r2SCAN gives GaIrOsTi in F-43m a shear modulus of 140 GPa and a Young's modulus E of 356 GPa.

r2SCAN predicts that MoMgBa2O6(111) surface in Fm-3m has an E_surf of 1.22 J m-2.

r2SCAN+U predicts that CuBa2TeO6 in I4/mmm has a cell volume per atom of 13.6 Å³/atom. Measurements on CuBa2TeO6 (I4/m) find a volume of 13.50 Å³/atom (diffraction).

r2SCANh gives PdCd15Ge8Si8P32 in I-4 a net magnetic moment μ of 0.00 Bohr magnetons per atom.